First-principles data

crystal & symmetry & case & theory & remark & result & measured \\
\hline
Ga$_{3}$N$_{2}$As & P3m1 & - & GGA-PBEsol & - & mass per unit volume 5.898 g/cm³; mean nearest-neighbor separation 2.030 Å; lattice constant a 3.420 Å; unit cell dimension c 17.35 Å; ⟨d⟩ from the As site to its 4 NNs 2.355 Å & - \\
Cd$_{3}$Ga$_{2}$SnO$_{8}$ & Cm & +1.2% (001) biaxial strain & LDA & - & longest Cd–neighbour distance in the first coordination sphere 2.793 Å; (001) out-of-plane strain -1.523 % & - \\
LiInC$_{12}$ & P6/mmm & - & GGA-PBE & without LO-TO splitting & ω$_{max}$(Γ) 1398 1/cm & - \\
Bi2FeAlO6 & R3 & - & PBE+U & - & average electron effective mass 1.37 m0 & - \\
In$_{2}$B$_{4}$N$_{5}$As & Cm & - & GGA-PBE & doubtful & density of electronic states g(E) within roughly 0.4 eV on either side of the Fermi level 0.113 states/eV per atom & - \\
Nd2MnO4 & Fmmm & - & GGA-PBEsol & - & magnetic moment 0.0 μB per atom & - \\
GeNbAsO$_{6}$ & P312 & - & GGA-PBE & - & mass per unit volume 4.920 g/cm³; mean nearest-neighbor separation 1.946 Å; lattice constant a 5.161 Å; unit cell dimension c 4.923 Å; ⟨d⟩ from the Ge site to its 6 NNs 2.389 Å & - \\
MnCo2Ge & Fm-3m & - & PET-OMat-S (machine-learned potential) & - & formation enthalpy -0.3 eV per atom & formation enthalpy -126.4 kJ/mol (powder, 298 K, high-temperature direct synthesis calorimetry) \\
Hf$_{5}$S$_{3}$Se$_{7}$ & P3m1 & - & HSE & - & theoretical VBM–CBM gap 1.0 eV & - \\
KLaTi$_{2}$O$_{6}$ & Pmm2 & - & GGA-PBEsol & doubtful & average electron effective mass 0.61 m0 & - \\
CsCl-type CsAu & Pm$\bar{3}$m & +2.4% axial strain along [001] at fixed cross-section & GGA-PBE & without LO-TO splitting & ω$_{max}$(Γ) 44 1/cm & - \\
Sn$_{2}$Si$_{4}$CGe$_{5}$ & P3m1 & - & PET-OMat-S (machine-learned potential) & - & formation enthalpy 0.3 eV per atom & - \\
ZrSe$_{2}$ & P$\bar{3}$m1 & - & PBE+D3(BJ) & doubtful & volume per atom 24 A^3/atom & - \\
TaWSSe$_{3}$ & P3m1 & +0.75% (0001) biaxial strain & GGA-PBE & - & density of electronic states g(E) within roughly 0.2 eV on either side of the Fermi level 0.441 states/eV per atom & - \\
W$_{3}$Ag$_{2}$ & Fmmm & - & GGA-PBEsol & - & longest Ag–neighbour distance in the first coordination sphere 3.234 Å & - \\
Nb$_{2}$WMoS$_{8}$ & Cm & - & GFN1-xTB (tight binding) & - & theoretical VBM–CBM gap 0.0 eV & - \\